GaAlN2 (space group P3m1), +2.4% biaxial strain in the (0001) plane by DFT-PBEsol → cell length a 3.222 angstrom, c-axis length 10.05 angstrom, density ρ 4.582 g/cm3, mean nearest-neighbour distance 1.928 angstrom, minimum distance from Al to its nearest neighbors 1.902 angstrom, d_max from Al to its first coordination shell 1.939 angstrom
orthorhombic Si4 Ta1 Ti3 (space group No. 47), under 1.5 GPa by DFT-r2SCAN → cell length a 3.568 angstrom, b 4.349 angstrom, c-axis length 7.544 angstrom, density ρ 6.197 g/cm3, mean nearest-neighbour distance 2.590 angstrom, minimum distance from Ta to its nearest neighbors 2.620 angstrom
Nb4VSe8 (space group P63/mmc), at 4 GPa by DFT-r2SCAN → cell length a 6.884 angstrom, c-axis length 12.53 angstrom, density ρ 6.808 g/cm3, mean nearest-neighbour distance 2.532 angstrom, minimum distance from Se to its nearest neighbors 2.503 angstrom, d_max from Se to its first coordination shell 2.606 angstrom [experimental value: Nb4VSe8 (Co1/4NbSe2 type, P63/mmc) at ambient pressure: c = 12.66 Å (powder)]
monoclinic Ge1 Hf2 Si3 V2 (space group No. 6), +2.4% (001) biaxial strain by DFT-r2SCAN → cell length a 5.166 angstrom, b 3.724 angstrom, c-axis length 6.977 angstrom, density ρ 8.120 g/cm3, mean nearest-neighbour distance 2.525 angstrom, minimum distance from V to its nearest neighbors 2.519 angstrom
hexagonal F1 In2 Sb1 (space group No. 187), under 1 GPa by rev-vdW-DF2 → cell length a 3.277 angstrom, c-axis length 20.50 angstrom, density ρ 6.450 g/cm3, mean nearest-neighbour distance 2.837 angstrom, minimum distance from In to its nearest neighbors 2.407 angstrom, d_max from In to its first coordination shell 3.278 angstrom
rorisite (CaFCl) (space group P4/nmm), at 2.5 GPa by DFT-PBEsol → cell length a 3.811 angstrom, c-axis length 6.638 angstrom, density ρ 3.255 g/cm3, mean nearest-neighbour distance 2.511 angstrom, minimum distance from Ca to its nearest neighbors 2.318 angstrom, d_max from Ca to its first coordination shell 2.318 angstrom [experimental value: CaFCl (PbFCl type, P4/nmm) at ambient pressure: a = 3.894, c = 6.818 Å (single crystal, X-ray diffraction)]
hexagonal Hf1 Mn6 Sn6 (space group No. 191), -1.5% uniaxial strain parallel to [0001] by DFT-PBEsol → cell length a 5.330 angstrom, c-axis length 8.681 angstrom, density ρ 9.488 g/cm3, mean nearest-neighbour distance 2.682 angstrom, minimum distance from Mn to its nearest neighbors 2.641 angstrom, d_max from Mn to its first coordination shell 2.759 angstrom [experimental value: unstrained Hf1 Mn6 Sn6 (P6/mmm): a = 5.449, c = 8.977 Å (300 K, neutron powder diffraction)]
rhombohedral Cu5 Ir1 (space group No. 166) by DFT-PBEsol → cell length a 4.299 angstrom, c-axis length 14.55 angstrom, density ρ 10.91 g/cm3, mean nearest-neighbour distance 2.386 angstrom, minimum distance from Cu to its nearest neighbors 2.352 angstrom, d_max from Cu to its first coordination shell 2.535 angstrom
delta3-MoN, +1% uniaxial strain parallel to [0001] by DFT-PBE → cell length a 5.728 angstrom, c-axis length 5.729 angstrom, density ρ 8.974 g/cm3, mean nearest-neighbour distance 2.154 angstrom, minimum distance from Mo to its nearest neighbors 2.138 angstrom, d_max from Mo to its first coordination shell 2.238 angstrom [experimental value: unstrained MoN (hexagonal): density = 9.2 g/cm³ (298 K); unstrained MoN (hexagonal, N superlattice, P63mc): a = 5.725, c = 5.608 Å]
tetragonal S2 Sn1 (space group No. 122) by PBE+D3(BJ) → cell length a 5.504 angstrom, c-axis length 10.48 angstrom, density ρ 3.825 g/cm3, mean nearest-neighbour distance 2.422 angstrom, min. NN distance for Sn 2.422 angstrom [experimental value: S2 Sn1 (berndtite (beta), P-3m1): density = 4.46 g/cm³]
tetragonal Al1 Ba2 O6 Ta1 (space group No. 123) by DFT-PBE → cell length a 4.032 angstrom, c-axis length 8.090 angstrom, density ρ 7.303 g/cm3, mean nearest-neighbour distance 2.148 angstrom
monoclinic ordered Hf₀.₅Ti₀.₅O₂ (space group No. 7) by DFT (LDA) → cell length a 4.891 angstrom, b 4.907 angstrom, c-axis length 5.248 angstrom, density ρ 7.712 g/cm3, mean nearest-neighbour distance 1.900 angstrom, β (conventional cell) 96.92 ° [experimental value: Hf0.5Ti0.5O2 (Pbcn): density = 7.21 g/cm³]
rhombohedral Fe1 Ga1 O6 Sb2 (space group No. 146) by DFT-PBE → cell length a 5.652 angstrom, c-axis length 14.51 angstrom, density ρ 5.771 g/cm3, mean nearest-neighbour distance 1.953 angstrom, minimum distance from O to its nearest neighbors 1.924 angstrom, d_max from O to its first coordination shell 2.266 angstrom
hexagonal Co1 Sn3 Ti5 (space group No. 193) by DFT-PBE → cell length a 8.240 angstrom, c-axis length 5.463 angstrom
hexagonal In1 Pt1 Y1 (space group No. 189) by DFT-r2SCAN → cell length a 7.644 angstrom, c-axis length 3.861 angstrom, density ρ 10.17 g/cm3, mean nearest-neighbour distance 2.875 angstrom [experimental value: a = 7.583 Å]
Ir2PtNiSi4 (space group Amm2), -3.6% biaxial strain in the (010) plane by DFT-PBEsol → cell length a 3.438 angstrom, b 6.377 angstrom, c-axis length 9.643 angstrom, density ρ 11.79 g/cm3, mean nearest-neighbour distance 2.361 angstrom, minimum distance from Ir to its nearest neighbors 2.399 angstrom
trigonal Al4 C1 Hf8 N3 (space group No. 164), +3% (0001) biaxial strain by DFT-PBEsol → cell length a 3.282 angstrom, c-axis length 27.80 angstrom, density ρ 10.18 g/cm3, mean nearest-neighbour distance 2.424 angstrom, minimum distance from Hf to its nearest neighbors 2.247 angstrom, d_max from Hf to its first coordination shell 2.262 angstrom
orthorhombic B4 Ru1 (space group No. 58), under 4 GPa by DFT-PBE → cell length a 4.734 angstrom, b 5.525 angstrom, c-axis length 3.105 angstrom, density ρ 5.901 g/cm3, mean nearest-neighbour distance 1.801 angstrom, minimum distance from Ru to its nearest neighbors 2.099 angstrom
orthorhombic B2 Co1 Fe2 Ni1 (space group No. 28), +0.5% (001) biaxial strain by DFT-PBEsol → cell length a 4.211 angstrom, b 4.968 angstrom, c-axis length 4.922 angstrom, density ρ 8.092 g/cm3, mean nearest-neighbour distance 2.112 angstrom, minimum distance from Ni to its nearest neighbors 2.129 angstrom
hexagonal Al1 B1 C2 Na2 (space group No. 187), under 2 GPa by DFT-PBEsol → cell length a 3.144 angstrom, c-axis length 8.527 angstrom, density ρ 2.453 g/cm3, mean nearest-neighbour distance 2.111 angstrom
Au2 Mg1 S4 Si1, atomically thin sheet by DFT-PBE → cell length a 6.428 angstrom, b 7.706 angstrom, mean nearest-neighbour distance 2.245 angstrom, thickness between the outermost atoms 5.000 angstrom
orthorhombic Fe2 Ni1 Pt1 (space group No. 65) by DFT-PBEsol → cell length a 5.135 angstrom, b 7.334 angstrom, c-axis length 2.611 angstrom, density ρ 12.34 g/cm3, mean nearest-neighbour distance 2.568 angstrom
InI (space group Cmcm) by DFT-r2SCAN → cell length a 4.881 angstrom, b 12.89 angstrom, c-axis length 4.818 angstrom, density ρ 5.298 g/cm3, mean nearest-neighbour distance 3.222 angstrom [experimental value: a = 4.763, b = 12.781, c = 4.909 Å (diffraction, on the paper's own axes), density = 5.32 g/cm³ (orthorhombic, 298 K)]
monoclinic Co4 Hf1 Si4 Zr1 (space group No. 12), -0.75% (100) biaxial strain by DFT-PBE → cell length a 10.37 angstrom, b 3.708 angstrom, c-axis length 7.413 angstrom, density ρ 7.705 g/cm3, mean nearest-neighbour distance 2.359 angstrom, minimum distance from Zr to its nearest neighbors 2.871 angstrom
rhombohedral ordered Ge₀.₅Si₂.₅N₄ (space group No. 166) by DFT-r2SCAN → cell length a 5.519 angstrom, c-axis length 13.58 angstrom, density ρ 4.522 g/cm3, mean nearest-neighbour distance 1.814 angstrom
monoclinic ordered Hf₀.₅Zr₀.₅N (space group No. 12) by DFT-PBEsol → cell length a 10.60 angstrom, b 3.193 angstrom, c-axis length 5.553 angstrom, density ρ 10.69 g/cm3, mean nearest-neighbour distance 2.244 angstrom, β (conventional cell) 100.1 °
monoclinic ordered Ba₀.₅Sr₀.₅Si₂ (space group No. 10), -0.75% (010) biaxial strain by DFT-PBEsol → cell length a 5.091 angstrom, b 4.025 angstrom, c-axis length 6.893 angstrom, density ρ 3.965 g/cm3, mean nearest-neighbour distance 2.651 angstrom, minimum distance from Ba to its nearest neighbors 3.170 angstrom
Pd2Ni2SiGe3 (space group Pm), +1.5% uniaxial strain along [100] by DFT-r2SCAN → cell length a 5.567 angstrom, b 3.459 angstrom, c-axis length 6.017 angstrom, density ρ 8.259 g/cm3, mean nearest-neighbour distance 2.383 angstrom, minimum distance from Si to its nearest neighbors 2.362 angstrom
rhombohedral Ca1 F6 Pt1 (space group No. 148) by DFT-PBE (remark: doubtful) → cell length a 5.542 angstrom [experimental value: a = 5.25, c = 14.78 Å (LiSbF6 type, powder)]
trigonal Al1 Cu2 In1 Se4 (space group No. 164), +0.75% uniaxial strain parallel to [112̄0] by DFT-PBE → cell length a 3.951 angstrom, c-axis length 14.75 angstrom, density ρ 4.843 g/cm3, mean nearest-neighbour distance 2.376 angstrom, minimum distance from Al to its nearest neighbors 2.624 angstrom, d_max from Al to its first coordination shell 2.642 angstrom
orthorhombic La1 Mo1 P3 (space group No. 40), under 1 GPa by DFT-PBEsol → cell length a 4.205 angstrom, b 14.78 angstrom, c-axis length 7.303 angstrom, density ρ 4.796 g/cm3, mean nearest-neighbour distance 2.444 angstrom, minimum distance from P to its nearest neighbors 2.326 angstrom
orthorhombic Co1 H6 Sc1 V2 (space group No. 38) by DFT (LDA) → cell length a 4.346 angstrom, b 3.118 angstrom, c-axis length 10.39 angstrom, density ρ 4.998 g/cm3, mean nearest-neighbour distance 1.688 angstrom